Ba$_{2}$CdO$_{3}$ (Immm) / PBEsol / mean electron mass: 0.35 electron masses
LiFePb$_{2}$O$_{6}$ (R3) / MACE-MPA-0 (machine-learned potential) / elastic constant C44: 41.97 GPa / Poisson's ratio (Hill average): 0.264 / longitudinal speed of sound in a polycrystal: 4.430 km/s / transverse speed of sound in a polycrystal: 2.507 km/s / elastic Debye temperature: 355.8 K
ZnN$_{2}$F$_{2}$ (C2/m) / HSE06+D3(BJ) / mean electron mass: 0.76 electron masses
Zr$_{2}$N$_{2}$Se (P6$_{3}$/mmc), biaxial ε$_{∥}$ = -0.5%, (0001) plane / AM05 / calculated band gap: 0.3 eV
GaSeI (P2$_{1}$/m) / PBEsol+D3(BJ) (remark: doubtful: it relaxed to a cell whose proportions differ from the given one's by over 8%) / volume: 28 Å³ per atom
In$_{3}$GaP$_{2}$Sb$_{2}$ (Cm), under 1 GPa pressure / r²SCAN / longest distance from In to its first shell of neighbours: 2.796 Å / change in volume: -1.742 %
Hf$_{3}$TaO (Pm-3m), [110] axis strained uniaxially by +1.5% / r²SCAN / lowest optical phonon at the zone centre (negative if imaginary): 111.1 cm⁻¹
Mo$_{2}$IrNi (Cmmm) / MACE-MPA-0 (machine-learned potential) / volume: 14 Å³ per atom
Na$_{2}$InI$_{3}$ (Immm) / PBEsol / hole mass (harmonic mean over directions): 0.470 m_e / shear modulus (Hill average): 7.52 GPa / Young's modulus (Hill average): 19.68 GPa / Poisson's ratio (Hill average): 0.308 / longitudinal speed of sound in a polycrystal: 2.537 km/s
CuPt-ordered GaAlAs$_{2}$, under biaxial strain of +1.5% in the (0001) plane, other dimensions fixed / PBEsol / calculated smallest direct gap: 0.528 eV
In2Ga3P3As2 (R3m), +1% biaxial strain in the (11-20) plane / TASK / calculated band gap: 1.0 eV
LiSO$_{3}$F (C2/m) / HSE06+D3(BJ) / volume: 13 Å³ per atom [experimental value: volume = 13.50 Å³/atom (diffraction)]
Sc3RbCu2O6 (C2/m) / CAM-B3LYP / calculated band gap: 7.1 eV
Ti2GeN (R-3m) / PBEsol / elastic constant C13: 121.3 GPa / elastic constant C33: 296.6 GPa / elastic constant C44: 42.25 GPa / Poisson's ratio (Hill average): 0.358 / longitudinal speed of sound in a polycrystal: 6.415 km/s / transverse speed of sound in a polycrystal: 3.013 km/s
BeAg2SnTe3Se (P1) / HSE06 / density: 5.798 g/cm³ / mean distance to the nearest neighbour: 2.477 Å / lattice constant a: 6.228 Å / lattice constant b: 6.311 Å / lattice constant c: 7.302 Å / mean distance from Se to its nearest neighbour: 2.229 Å
Mg3V2O8 (Cmce), +1% biaxial strain in the (100) plane / DSH / calculated smallest direct gap: 6.803 eV [experimental value: unstrained Mg3V2O8 (Cmce): optical gap = 3.85 eV (fundamental absorption boundary, optical absorption)]
K$_{2}$BaTa$_{2}$O$_{7}$ (I4/mmm), under 16 GPa pressure / TPSSh / calculated smallest direct gap: 3.392 eV
CsCuCl$_{2}$ (P4/nmm) / PBEsol / lowest optical phonon at the zone centre (negative if imaginary): -45.33 cm⁻¹ / mean electronic relative permittivity: 3.715 / long-wavelength refractive index (mean over directions): 1.927
Cs$_{4}$AuI$_{2}$Cl (P2/m) / r²SCAN / mean electronic relative permittivity: 2.784 / long-wavelength refractive index (mean over directions): 1.668
InAlAsBi (P222$_{1}$), in the InAlAsSb lattice / MN15-L (remark: doubtful: the gap is so narrow that the bands may be crossed or inverted) / calculated smallest direct gap: 0.096 eV
Nb3Si5As (C2) / rev-vdW-DF2 / volume: 15 Å³ per atom
L10 FePt / PBEsol / energy of formation: -0.2 eV per atom [experimental value: formation enthalpy = -45.9 kJ/mol (give or take 0.02)]
AuHg2InTe4 (I-42m) / PET-OMAD-S (machine-learned potential) / volume: 34 Å³ per atom
SrThBr$_{6}$ (R-3) / r²SCAN / volume: 38 Å³ per atom
Pb$_{5}$SSe$_{2}$Te$_{2}$ (R3m) / PBE0 / calculated band gap: 1.3 eV
CsNaK$_{2}$I$_{4}$ (P2/m) / SevenNet-l3i5 (machine-learned potential) (remark: without LO-TO splitting) / top optical phonon: 116 cm⁻¹
CrO (P4$_{2}$/mmc) / WC (remark: not the ground state) / volume: 11 Å³ per atom
LiSr2AsO (P4/mmm) / WC / volume: 21 Å³ per atom
CuAgCdSnSTe3 (P1) / r²SCAN / mean distance from Cu to its 4 nearest neighbours: 2.510 Å
La$_{3}$Y$_{3}$Bi$_{3}$Te$_{2}$Se (Cm) / r²SCAN / lattice constant a: 7.805 Å / lattice constant b: 13.47 Å / lattice constant c: 7.752 Å / density: 7.112 g/cm³ / mean distance to the nearest neighbour: 3.089 Å / β of the conventional cell: 109.6 °
La$_{4}$Au$_{3}$Li (P4/mmm) / r²SCAN / elastic constant C33: 55.64 GPa / elastic constant C44: 17.04 GPa / Poisson's ratio (Hill average): 0.334 / longitudinal speed of sound in a polycrystal: 2.822 km/s / transverse speed of sound in a polycrystal: 1.410 km/s / elastic Debye temperature: 155.4 K
Ga2Al3N3P2 (R3m), at 2.5 GPa / r²SCAN / lowest optical phonon at the zone centre (negative if imaginary): 69.77 cm⁻¹